With DFT-PBEsol, we obtain for BaScGeF in P4/nmm (+2% biaxial strain in the (110) plane) an atomic volume of 25 Å³ per atom. In the lab, GeTe (Fm-3m) shows a volume of 26.81 Å³/atom (diffraction). With rVV10, we obtain for cubic GeTe in Fm-3m, cubic an atomic volume of 28 Å³ per atom. With DFT-PBEsol, we obtain for AuInSb2 in P4mm, tetragonal an atomic volume of 23 Å³ per atom. With PET-MAD-S 1.6 (machine-learned potential), we obtain for NaYIn2Br6 in R3, rhombohedral an atomic volume of 35 Å³ per atom. With DFT-r2SCAN, we obtain for TaNb3AsN3 in Pmm2, orthorhombic an atomic volume of 13 Å³ per atom. With DFT (LDA), we obtain for Ca3Mg in Pm-3m an atomic volume of 35 Å³ per atom. With DFT (LDA), we obtain for ZrCuSiP in P4/nmm, tetragonal an atomic volume of 15 Å³ per atom. Calculations on SrCaAs2 in P-6m2, hexagonal with BEEF-vdW yield an atomic volume of 30 Å³ per atom. With DFT-HSE06, we obtain for Sn2Si2CGe3 in Cm, monoclinic an atomic volume of 21 Å³ per atom. Calculations on Cs2SrZn2S4 in C2/m, monoclinic with optB88-vdW yield an atomic volume of 28 Å³ per atom. With vdW-DF2, we obtain for ZnInAsTe in R3m, rhombohedral an atomic volume of 32 Å³ per atom. Measurements on SnNb2O6 (C2/c) find a volume of 12.87 Å³/atom (diffraction). Calculations on SnNb2O6 in C2/c with DFT-HSE06 yield an atomic volume of 13 Å³ per atom. With PET-MAD-S 1.6+D3(BJ) (machine-learned potential), we obtain for KAgF6 in R-3m, rhombohedral (P = 4.5 GPa) an atomic volume of 13 Å³ per atom. With r2SCAN+rVV10, we obtain for SrRhSi in P4/nmm, tetragonal an atomic volume of 24 Å³ per atom. With DFT-PBEsol, we obtain for MgCu2Zn in Fm-3m, cubic an atomic volume of 13 Å³ per atom. With DFT-r2SCAN, we obtain for BeZnS2 in R3m, rhombohedral an atomic volume of 17 Å³ per atom. With PET-OMat-S (machine-learned potential), we obtain for Ta2Si3C4Ge in I-4m2 (-1.5% biaxial strain in the (110) plane) an atomic volume of 14 Å³ per atom. Calculations on Mg3VO4 in P2/c, monoclinic with DFT-PBEsol yield an atomic volume of 9 Å³ per atom. Calculations on RbAu2SbSe4 in I222 (at 1.5 GPa) with DFT (LDA) yield an atomic volume of 27 Å³ per atom. Experiment gives Pb3O4 (P42/mbc) a volume of 18.20 Å³/atom (293 K, diffraction). Calculations on Pb3O4 in Pbam with PET-OMat-S (machine-learned potential) yield an atomic volume of 18 Å³ per atom. With DFT-HSE06, we obtain for In2SnS in I-42d (+1.5% biaxial strain in the (001) plane) an atomic volume of 31 Å³ per atom. Calculations on RbCl2F in P4/mmm, tetragonal (+0.5% [100] uniaxial strain) with BEEF-vdW yield an atomic volume of 29 Å³ per atom. With TPSS, we obtain for TiAl2Si in I-4m2 an atomic volume of 15 Å³ per atom. Calculations on Co5Pd in P-3m1, trigonal with DFT-PBEsol yield an atomic volume of 11 Å³ per atom. Calculations on SrCaAl2Si2O8F2 in C2, monoclinic with PET-OMAD-S (machine-learned potential) yield an atomic volume of 11 Å³ per atom. Calculations on TaNbAsSb in Pc, monoclinic with DFT-HSE06 yield an atomic volume of 19 Å³ per atom. Experimentally, Cs2NaAlF6 (R-3m) has a volume of 16.42 Å³/atom (diffraction). Calculations on Cs2NaAlF6 in Fm-3m, cubic with MACE-MPA-0 (machine-learned potential) yield an atomic volume of 17 Å³ per atom. As measured, Rb2ZrCl6 (Fm-3m) has a volume of 29.29 Å³/atom (diffraction). With DFT-PBEsol, we obtain for vacancy-ordered double perovskite Rb2ZrCl6 an atomic volume of 29 Å³ per atom. With Stillinger-Weber (force field), we obtain for Cd4SSe3 in Pmn21, orthorhombic an atomic volume of 27 Å³ per atom. Measurements on unstrained KBiO2 (C2/c) find a volume of 18.92 Å³/atom (diffraction). With PET-MAD-S 1.6+D3(BJ) (machine-learned potential), we obtain for KBiO2 in C2/c (+1% biaxial strain in the (010) plane) an atomic volume of 19 Å³ per atom. Calculations on AuCuCoSn in P3m1, trigonal (P = 5 GPa) with PET-OMat-S (machine-learned potential) yield an atomic volume of 17 Å³ per atom. With vdW-DF3-opt1, we obtain for AlSeI in C2/m, monoclinic an atomic volume of 31 Å³ per atom.